MgIn2S4 (Imma)
functional: r2SCAN, Reuss's bound at 300 K
K0: 72 GPa

rutile GeO2
functional: AM05
C33: 537 GPa
C44: 142 GPa
C66: 238 GPa
experiment: C33 599.4 GPa (single crystal, ultrasonics), C44 161.5 GPa (single crystal, ultrasonics), C66 258.4 GPa (single crystal, ultrasonics)

MnPSe3 (R-3)
functional: r2SCAN+D3
remark: D3 may have made this false
cell parameter a: 6.344 Å
lattice parameter c: 20.005 Å
experiment: a = 6.394, c = 20.019 Å (100 K)

huanzalaite (MgWO4)
functional: revPBE+D3, under hydrostatic pressure
K0: 139 GPa
experiment: bulk modulus 160 GPa (wolframite, powder, high-pressure x-ray diffraction)

BeAl6O10 (P21/c)
functional: MACE-MPA-0 (a learned potential that was trained on PBE), at its own relaxed structure and not DFT's
atomic volume: 8.9 Å3/atom

francisite (BiCu3O2(SeO3)2Cl)
functional: DFT (LDA)
ε∞: 9.10

Tl4CdI6 (P4/mnc)
functional: vdW-DF2
cell parameter a: 9.755 Å
lattice parameter c: 9.968 Å
experiment: a = 9.229, c = 9.605 Å (293 K, diffraction)

Mg2Si (Fm-3m)
functional: DFT (PBE)
remark: of the electrons alone, at long wavelengths
index of refraction: 3.93
birefringence: 0.000
experiment: refractive index 3.65